## CaPtAuIn (space group R3m)
AM05 results
enthalpy of formation: -0.6 eV atom⁻¹

## monoclinic AlGa2O6Pd3 (space group C2/m)
DFT (PBEsol) results
bulk modulus B0: 193 GPa

## rhombohedral GaNTi2 (space group R3m), fixed Ti2AlN cell
r2SCAN meta-GGA results
room-temperature resistivity: 24 μΩ-cm

## orthorhombic FeGe2PdSr (space group F222)
DFT (PBEsol) results
average volume per atom: 19 Å^3/atom

## L12 YAl3 (space group Pm-3m)
DFT (PBEsol) results
average volume per atom: 19 Å^3/atom

## tetragonal O2YZr (space group P4/mmm)
DFT (PBEsol) results
average DOS within approximately ±0.2 eV of the Fermi level: 0.427 states/eV per atom
Fermi velocity averaged over the Fermi surface: 6.552 10⁵ m/s
Hill-averaged shear modulus GH: 60.16 GPa
Young's modulus (Voigt–Reuss–Hill average): 163.1 GPa
C11: 263.9 GPa
C12: 231.3 GPa

## alpha-P2Zn, +1% (001) biaxial strain
DFT (PBEsol) results
average volume per atom: 20 Å^3/atom
lab value: unstrained P2Zn (P41212): volume = 19.99 Å³/atom (diffraction)

## Al2In2AsBi3 (space group Pmm2)
r2SCAN meta-GGA results
maximum zone-centre phonon frequency ω_max of the modelled cell: 312.4 1/cm
enthalpy of mixing ΔH_mix from the Pmm2 end members Al4AsBi3 and In4AsBi3: 6.458 meV atom⁻¹

## trigonal Al2AsGa2Sb3 (space group P3m1)
DFT (PBEsol) results
remark: without LO-TO splitting
maximum zone-center phonon frequency (no LO-TO splitting): 328 1/cm

## 10H-ZnS (space group P63mc), +0.75% biaxial strain in the (11-20) plane
DD-r²SCANH results
calculated direct band gap: 3.883 eV
lab value: ZnS (sphalerite, F-43m): band gap = 3.8 eV (p-type)

## rock-salt BaO (space group Fm-3m), external pressure of 4 GPa
HSEsol results
calculated direct band gap: 3.054 eV
lab value: BaO (NaCl type, Fm-3m) at ambient pressure: smallest direct gap = 3.98 eV (single crystal, 2 K, direct gap at X point)

## trigonal Pb2SSe2Sn (space group P-3m1)
PET-MAD-S 1.6 (machine-learned potential) results
Hill-averaged shear modulus GH: 24.94 GPa
Young's modulus (Voigt–Reuss–Hill average): 64.34 GPa
C11: 83.10 GPa
C12: 29.07 GPa
C13: 41.11 GPa
C33: 70.32 GPa